{"formula": "hexagonal close-packed Ir", "xc": "DFT (PBE)", "volume per atom [Å³ per atom]": 15, "lab value": "Ir (Fm-3m): volume = 14.15 Å³/atom (diffraction)"}